When RuB [Immm] is calculated with HSE06, the volume is 10 Å³/atom.

When Sn2Cd2La3 [Immm] is calculated with PBEsol, the volume is 30 Å³/atom.

When Ga2Cr [P6/mmm] is calculated with r2SCAN, the volume is 15 Å³/atom.

We ran SevenNet-l3i5 (machine-learned potential) on AlB2-type zirconium diboride (+1% uniaxial deformation along [0001]) and found that its volume is 10 Å³/atom. As measured, unstrained ZrB2 (P6/mmm) has a volume of 10.18 Å³/atom (diffraction).

When Sr2InBi5 [I4/mmm] is calculated with PET-OMat-S (machine-learned potential), the volume is 32 Å³/atom.

When Sn3TiS6Se2 [R-3m] is calculated with PBEsol, the volume is 23 Å³/atom.

We ran PBEsol+D3(BJ) on cupric oxide (CuO) [R3m] and found that its volume is 11 Å³/atom. Experimentally, CuO (C2/c) has a volume of 9.85 Å³/atom (diffraction).

We ran LDA on IrMo [R-3m] and found that its volume is 14 Å³/atom. When IrMo (Pmma) is measured, the volume is 14.64 Å³/atom (diffraction).

When Os2PO5 [I41/amd] (-1% uniaxial deformation along [001]) is calculated with PET-MAD-S 1.6 (machine-learned potential), the volume is 12 Å³/atom.

When Zr2Sn3SSe9 [P3m1] is calculated with rev-vdW-DF2, the volume is 26 Å³/atom.

When Zn4Cd6Sr [P-6m2] is calculated with vdW-DF-C09, the volume is 20 Å³/atom.

When Mn3Ta2Ge [R-3m] (FM configuration) is calculated with PBEsol, the volume is 13 Å³/atom.